Calculated properties

crystal  space group  case  observed  method  remark  result
Sc2SbO2  I4/mmm, #139  Ge_{Sb} center, 1/5 substitution  -  DFT-r2SCAN  -  average DOS within approximately ±0.4 eV of the Fermi level 0.162 states/eV per atom
Ti2MoGe2Si4  C222, #21  Ga_{Ge} center, 1/8 substitution  -  DFT-r2SCAN  -  lattice parameter a 4.754 Å; b 8.268 Å; unit cell dimension c 6.550 Å; mean dopant-site bond length (CN = 10) 2.687 Å; ΔV_atom/V_atom 0.052 %
NiCuGa4  Fmmm  -  -  GAM  -  average DOS within approximately ±0.4 eV of the Fermi level 0.428 states/eV per atom
CaLa3Se4  Pm-3m, #221  Se_{Ca} (q = 0) center, 32-atom simulation cell, with respect to the elemental phases  -  DFT-r2SCAN  doubtful  defect formation energy 0.81 eV
BeHg3Te4  Amm2, #38  Au_{Hg} center (site 2 of 2), 1/12 substitution  -  DFT-PBEsol  -  substitution energy E_sub 0.52 eV
Mg3Sc3Pd2Au  P-62m, #189  -  -  DFT (LDA)  doubtful: it includes the strain energy of another functional's geometry  ΔH_f -0.60 eV/atom
V3RuTe6  R-3  -  -  AM05  not the ground state; doubtful: it includes the strain energy of another functional's geometry  ΔH_f -0.23 eV/atom
YAgAl2  C2/m, #12  v_{Y} (q = 0) center (16-fold site), 36-atom simulation cell, with respect to the elemental phases  -  DFT-PBEsol  -  defect formation energy 2.88 eV
KTlCl2  Fm-3m, #225  -  -  DFT-r2SCAN  -  ΔH_f -1.66 eV/atom
CaMg14Zr  P4/mmm  -  -  r2SCAN+rVV10  -  average DOS within approximately ±0.4 eV of the Fermi level 0.542 states/eV per atom
TiNb  P4/mmm  (110) surface, 12.1 Å film  -  HSE12  -  work function Φ 4.86 eV
InAl7P3As5  Cm, #8  v_{As} (q = 0) center (site 3 of 5), 48-atom simulation cell, with respect to the elemental phases  -  DFT (LDA)  doubtful: it includes the strain energy of another functional's geometry  defect formation energy 4.40 eV
Au2Cu3Al2  -  (001) film, about 13 Å thick (on the ordered crystal's own axes), with Ga for the outermost Al  -  DFT-r2SCAN  -  work function Φ 4.45 eV
Sc2PtPd  P4/mmm, #123  Pd_{Pt} (q = 0) center, supercell of 32 atoms  -  optB88-vdW  -  average DOS within approximately ±0.4 eV of the Fermi level 0.697 states/eV per atom
SnSe  I4/mmm, #139  (110) surface plane, 9.1-Å-thick slab  bulk SnSe (orthorhombic (GeS-type, Pnma)): smallest direct gap = 1.07 eV (single crystal, 20 K, photoreflectance)  mBEEF  -  calculated direct band gap 0.862 eV
BaCuSbSe3  P2_1/m, #11  (010) surface plane, 8.2-Å-thick slab  -  DFT-r2SCAN  -  conduction band minimum below the vacuum level 2.97 eV
rutile GeO2  P4_2/mnm, #136  Rh_{Ge} center, 1/16 substitution  -  DFT-PBEsol  doubtful: it includes the strain energy of another functional's geometry  substitution energy E_sub 2.70 eV
KAsSeO6  P312  -  -  MS-B86bl  doubtful: it includes the strain energy of another functional's geometry  ΔH_f -0.99 eV/atom
CsCl-type LaAg  -  (110) surface plane, 13.3-Å-thick slab  -  DFT-HSE06  -  average DOS within approximately ±0.2 eV of the Fermi level 0.791 states/eV per atom
HfNiGe  F-43m  -  -  DFT-HSE06  doubtful: it includes the strain energy of another functional's geometry  ΔH_f -0.86 eV/atom
Ti2Ag5  I4/mmm, #139  (110) surface plane, 8.2-Å-thick slab  -  DFT-PBEsol  -  surface energy 1.53 J/m2
ZrTaCo3Ni  R3m, #160  -  -  DFT-PBEsol  -  volume 12.7 Å³ per atom
BeHg3S4  I-42m, #121  -  -  DFT-PBEsol  -  ΔH_f -0.40 eV/atom
W5Mo4  I4/mmm, #139  (100) surface plane, 14.1-Å-thick slab  -  DFT-r2SCAN  -  surface energy 4.09 J/m2